formula, symmetry, system, theory, remark, result, measured
Mn2BiBr, P3m1, -, GGA-PBE, -, density 6.625 g/cm³; mean distance to the nearest neighbour 2.873 Å; lattice constant a 4.189 Å; lattice constant c 6.577 Å; mean distance from the Br site to its 6 nearest neighbours 3.040 Å, -
Ta2O5, I4/mmm, -, GGA-PBEsol, -, volume 19 Å³/atom, Ta2O5 (Pmmm): volume = 12.73 Å³/atom (diffraction)
ordered SrZr0.5Ti0.5O3, P4mm, -, GGA-PBE, doubtful, mean electron effective mass 0.73 m_e, -
In, I4_1/amd, -, rev-vdW-DF2, doubtful, mean Fermi velocity 12.08 10⁵ m/s, -
InGa2SbAs2, P3m1, -, WC, doubtful: it includes the strain energy of another functional's geometry, formation energy -0.2 eV/atom, -
RuIr, P-3m1, -, GGA-PBE, -, volume 14 Å³/atom, -
Ba3SrNb2O9, P6_3/mmc, at 2 GPa, GGA-PBE, doubtful, mean electron effective mass 1.55 m_e, -
AuInAs2, P4/mmm, -, GGA-PBEsol, -, density 9.450 g/cm³; mean distance to the nearest neighbour 2.685 Å; lattice constant a 3.850 Å; lattice constant c 5.472 Å; mean distance from the Au site to its 14 nearest neighbours 3.245 Å, -
Pb4Ti2Sb2O13, Imm2, -, GGA-PBE, -, lattice constant a 7.427 Å; lattice constant b 7.477 Å; lattice constant c 10.59 Å; density 7.769 g/cm³; mean distance to the nearest neighbour 2.061 Å; shortest distance from Pb to its first shell of neighbours 2.311 Å, -
LuTe, F-43m, -, GGA-PBEsol, -, density of states within about 0.2 eV of the Fermi level 0.615 states/eV per atom; mean Fermi velocity 5.090 10⁵ m/s; energy relative to the rocksalt structure 464.4 meV/atom, -
ordered PbHf0.5Ti0.5O3, Amm2, -, revPBE, doubtful: it includes the strain energy of another functional's geometry, formation energy -2.2 eV/atom, -
Cr2FeRuN, P4/mmm, (110) in-plane biaxial strain of +1%, PET-OMat-S (machine-learned potential), -, "energy relative to the unstrained cell 2.817 meV/atom; mean in-plane stress, positive in tension 4.105 GPa", -